Computed values

Nb<sub>6</sub>GaSn (Pm-3) by WC -> theoretical band gap 0.00 eV
ScAgSe<sub>2</sub> (P-3m1) by PBEsol -> lowest optical phonon at the zone centre (negative if imaginary) 63.21 cm⁻¹, mean lattice thermal conductivity at 300 K 1.220 W/(m K), lattice thermal conductivity across the c axis at 300 K 1.361 W/(m K), lattice thermal conductivity along the c axis at 300 K 0.938 W/(m K), mean lattice thermal conductivity at 300 K with a single isotope of each element 1.222 W/(m K)
MgZnSSe (P3m1), -1.5% biaxial strain in the (0001) plane by PBEsol -> strain normal to the (0001) plane 1.085 %
NaP<sub>3</sub> (R-3m) by PBEsol (remark: without LO-TO splitting) -> top optical phonon 744 cm-1
hcp Mg (P63/mmc), at 2 GPa by LDA -> volume 20.6 Å³/atom; vs measured: Mg (P63/mmc) at ambient pressure: volume = 23.79 Å³/atom (diffraction)
SnCu2 (I4/mmm) by PBEsol -> elastic constant C13 98.86 GPa, elastic constant C33 203.3 GPa, elastic constant C44 52.77 GPa, Poisson's ratio (Hill average) 0.395
Na<sub>2</sub>HgO<sub>2</sub> (I4/mmm) by PBE (remark: doubtful: it includes the strain energy of another functional's geometry) -> energy of formation -1.07 eV/atom
hexagonal close-packed Li, +3% uniaxial strain along [0001] by PBEsol -> resistivity times mean free path, ρλ (in the basal plane) 9.334 10⁻¹⁶ Ω m², resistivity times mean free path, ρλ (along c) 10.79 10⁻¹⁶ Ω m²
VNb (Pm-3m), on the lattice of VMn by PBEsol -> density of states within about 0.2 eV of the Fermi level 1.116 states/eV per atom
SrGaSnH (P3m1) by r2SCAN -> volume 22.1 Å³/atom; vs measured: volume = 22.59 Å³/atom (diffraction)
zinc-blende GaP (F-43m), at 8 GPa by MS2 -> mean electron mass 0.32 m_e; vs measured: GaP (F-43m): electron mass = 0.25 m_e (n-type, cyclotron mass, B along [100], pulsed-field cyclotron resonance)
Li<sub>4</sub>HI<sub>3</sub> (Pm-3m) by PET-OMAD-S (machine-learned potential) -> shear modulus (Hill average) 14.60 GPa, Young's modulus (Hill average) 36.19 GPa, highest zone-centre vibration of the computed cell 296.9 cm⁻¹, Poisson's ratio (Hill average) 0.239, longitudinal speed of sound in a polycrystal 3.419 km/s, transverse speed of sound in a polycrystal 2.001 km/s